[r²SCAN] Zr2As in I4/mmm, -2% uniaxial strain along [001]: calculated band gap = 0.0 eV
[HSE06+D3(BJ)] elemental nitrogen in C2/c, No. 15: calculated band gap = 9.5 eV; vs observed: N2 (Pa-3): optical gap = 8.5 eV (film, 6 K, VUV absorption)
[r²SCAN] Al₂ZnLaSi in Fmm2, No. 42: calculated band gap = 0.0 eV
[HSE06] CaSr₃Se₈ in P2, No. 3, +2.4% [001] uniaxial strain, lateral dimensions fixed: calculated band gap = 1.5 eV
[HSEsol] WBaO₃ in Pm3̄m, No. 221: calculated band gap = 0.0 eV
[HSE06] ZnCdMg₂Se₄ in Cm, No. 8: calculated band gap = 2.6 eV
[HSE06] WInO4 in P21/c, -3.6% uniaxial strain along [100], other dimensions held: calculated band gap = 0.0 eV
[BEEF-vdW] TaTlSr₂O₆ in Fm3̄m, No. 225: calculated band gap = 2.6 eV
[LDA] OsMn₂Si in Pmmm, No. 47, biaxially strained by +1.2% in the (100) plane (remark: doubtful): calculated band gap = 0.0 eV
[HSE06+D3(BJ)] dibismuth tritelluride in C2/m, No. 12: calculated band gap = 1.0 eV; vs observed: Bi2Te3 (phase not stated): band gap = 0.15 eV (approximate value)
[MN15] Al₂InNP₂ in Imm2, No. 44, pressure: 2 GPa: calculated band gap = 3.3 eV
[HSE06] NiZrTi₂ in P4/mmm, No. 123: calculated band gap = 0.0 eV